{"compound": "rutile VO2", "space_group": "P42/mnm", "system": "(001) surface, 7.0 Å film", "method": "LDA", "electronic density of states near the Fermi level (within about 0.2 eV) [states/eV per atom]": 0.550, "spin polarisation of the electronic states near the Fermi level [%]": 55.80, "maximum spin magnetic moment on a single atom [μB]": 0.812}
{"compound": "AgCu2Sn", "space_group": "P-6m2, No. 187", "method": "PBEsol", "electronic density of states near the Fermi level (within about 0.2 eV) [states/eV per atom]": 0.408, "avg. Fermi velocity vF [10⁵ m/s]": 9.483}
{"compound": "LuH2", "system": "(111) slab, about 14 Å thick, with N for the outermost H", "method": "PBEsol", "electronic density of states near the Fermi level (within about 0.2 eV) [states/eV per atom]": 0.605}
{"compound": "HfNbC2", "space_group": "P4/mmm, No. 123", "system": "(110) slab, 6.8 Å film", "method": "r2SCAN", "electronic density of states near the Fermi level (within about 0.2 eV) [states/eV per atom]": 0.246}
{"compound": "CoNiSi2", "space_group": "Pmc2_1, No. 26", "method": "r2SCAN", "electronic density of states near the Fermi level (within about 0.2 eV) [states/eV per atom]": 0.318}
{"compound": "Li", "system": "(0001) slab, about 10 Å thick", "method": "PBEsol", "electronic density of states near the Fermi level (within about 0.2 eV) [states/eV per atom]": 0.520}
{"compound": "Te", "system": "(0001) slab, about 8 Å thick, with S for the outermost Te", "method": "PBE", "remark": "doubtful", "electronic density of states near the Fermi level (within about 0.2 eV) [states/eV per atom]": 0.446}
{"compound": "AlCu", "space_group": "R-3m, No. 166", "system": "(10-10) slab, 5.6 Å film", "method": "PBEsol", "electronic density of states near the Fermi level (within about 0.2 eV) [states/eV per atom]": 0.386}
{"compound": "InN", "system": "(110) slab, about 8 Å thick, with Ga for the outermost In", "method": "PBE", "electronic density of states near the Fermi level (within about 0.2 eV) [states/eV per atom]": 0.282}
{"compound": "NiAs-type SnCu", "method": "LDA", "electronic density of states near the Fermi level (within about 0.2 eV) [states/eV per atom]": 0.326, "avg. Fermi velocity vF [10⁵ m/s]": 11.76}
{"compound": "YAuGe", "space_group": "P6_3mc, No. 186", "system": "(11-20) slab, 8.9 Å film", "method": "PBE", "remark": "doubtful", "electronic density of states near the Fermi level (within about 0.2 eV) [states/eV per atom]": 0.281}
{"compound": "TiNbC2", "space_group": "R-3m, No. 166", "system": "(11-20) slab, 9.3 Å film", "method": "PBE", "electronic density of states near the Fermi level (within about 0.2 eV) [states/eV per atom]": 0.357}
{"compound": "CrO2", "system": "(001) film, about 7 Å thick, with Se for the outermost O", "method": "PBEsol", "electronic density of states near the Fermi level (within about 0.2 eV) [states/eV per atom]": 0.515, "spin polarisation of the electronic states near the Fermi level [%]": 79.71, "maximum spin magnetic moment on a single atom [μB]": 2.630}
{"compound": "CSi4", "space_group": "C2/m, No. 12", "method": "PBE", "remark": "doubtful", "electronic density of states near the Fermi level (within about 0.2 eV) [states/eV per atom]": 0.288}
{"compound": "W2MoSi6", "space_group": "C2/m", "system": "(001) surface, 13.4 Å film", "method": "PBE", "electronic density of states near the Fermi level (within about 0.2 eV) [states/eV per atom]": 0.422}
{"compound": "WMoGe2Si2", "space_group": "C2/m, No. 12", "method": "r2SCAN", "electronic density of states near the Fermi level (within about 0.2 eV) [states/eV per atom]": 0.092}
{"compound": "Ti3SnS8", "space_group": "P-3m1, No. 164", "system": "2D sheet, 2 layers", "method": "PBE+rVV10L", "remark": "doubtful", "electronic density of states near the Fermi level (within about 0.2 eV) [states/eV per atom]": 0.075}
{"compound": "Pd2GeSi", "space_group": "P21/m", "method": "PBEsol", "electronic density of states near the Fermi level (within about 0.2 eV) [states/eV per atom]": 0.286}
{"compound": "TiNbRu4Al2", "space_group": "R-3m, No. 166", "method": "r2SCAN", "electronic density of states near the Fermi level (within about 0.2 eV) [states/eV per atom]": 0.543}
{"compound": "PtCoAl", "space_group": "I4mm, No. 107", "method": "PBE", "electronic density of states near the Fermi level (within about 0.2 eV) [states/eV per atom]": 1.130, "avg. Fermi velocity vF [10⁵ m/s]": 2.448, "spin polarisation of the electronic states near the Fermi level [%]": -58.19, "maximum spin magnetic moment on a single atom [μB]": 0.976}
{"compound": "Ti4CN", "space_group": "I-4m2, No. 119", "method": "RPBE", "electronic density of states near the Fermi level (within about 0.2 eV) [states/eV per atom]": 0.517}
{"compound": "Li2AgPd", "space_group": "Fm-3m, No. 225", "system": "(110) slab, 4.2 Å film", "method": "LDA", "remark": "doubtful", "electronic density of states near the Fermi level (within about 0.2 eV) [states/eV per atom]": 0.249}
{"compound": "TaMo4", "space_group": "I4/m, No. 87", "system": "(110) slab, 9.9 Å film", "method": "LDA", "electronic density of states near the Fermi level (within about 0.2 eV) [states/eV per atom]": 0.673}
{"compound": "InSb", "system": "(010) slab, about 9 Å thick, with P for the outermost Sb", "method": "PBE", "remark": "doubtful", "electronic density of states near the Fermi level (within about 0.2 eV) [states/eV per atom]": 0.481}
{"compound": "Au", "space_group": "Fm-3m, No. 225", "system": "(111) slab, 7.1 Å film", "method": "PBEsol", "remark": "doubtful", "electronic density of states near the Fermi level (within about 0.2 eV) [states/eV per atom]": 0.313}
{"compound": "PbSi7", "space_group": "R3m, No. 160", "system": "(11-20) slab, 3.9 Å film", "method": "r2SCAN+SOC", "electronic density of states near the Fermi level (within about 0.2 eV) [states/eV per atom]": 0.301}
{"compound": "Ti2GeSi3", "space_group": "C2", "method": "r2SCAN", "electronic density of states near the Fermi level (within about 0.2 eV) [states/eV per atom]": 0.336}
{"compound": "NiPt", "space_group": "R-3m, No. 166", "method": "PBE", "electronic density of states near the Fermi level (within about 0.2 eV) [states/eV per atom]": 1.471, "avg. Fermi velocity vF [10⁵ m/s]": 3.256, "spin polarisation of the electronic states near the Fermi level [%]": -66.07, "maximum spin magnetic moment on a single atom [μB]": 0.778, "experiment": "Ni0.5Pt0.5 (alloy, Fm-3m): ordered moment = 0.28 μB (for Ni, magnetic diffuse neutron scattering)"}
{"compound": "WP", "system": "(100) film, about 9 Å thick, with Sb for the outermost P", "method": "PW91", "electronic density of states near the Fermi level (within about 0.2 eV) [states/eV per atom]": 0.631}
{"compound": "TiNb", "space_group": "Cmmm, No. 65", "system": "(100) slab, 8.2 Å film", "method": "revPBE+SOC", "electronic density of states near the Fermi level (within about 0.2 eV) [states/eV per atom]": 1.339}
{"compound": "CoNiCu", "space_group": "P3m1", "method": "PBEsol", "electronic density of states near the Fermi level (within about 0.2 eV) [states/eV per atom]": 1.046, "avg. Fermi velocity vF [10⁵ m/s]": 3.064, "spin polarisation of the electronic states near the Fermi level [%]": -66.84, "arithmetic mean of the Voigt and Reuss shear moduli [GPa]": 92.91, "Young's modulus (Voigt–Reuss–Hill average) [GPa]": 242.7, "elastic stiffness coefficient c11 [GPa]": 372.3}
{"compound": "RuIrCo3", "space_group": "I4mm, No. 107", "system": "(110) slab, 5.5 Å film", "method": "r2SCAN", "electronic density of states near the Fermi level (within about 0.2 eV) [states/eV per atom]": 1.031, "spin polarisation of the electronic states near the Fermi level [%]": -22.79, "maximum spin magnetic moment on a single atom [μB]": 1.991}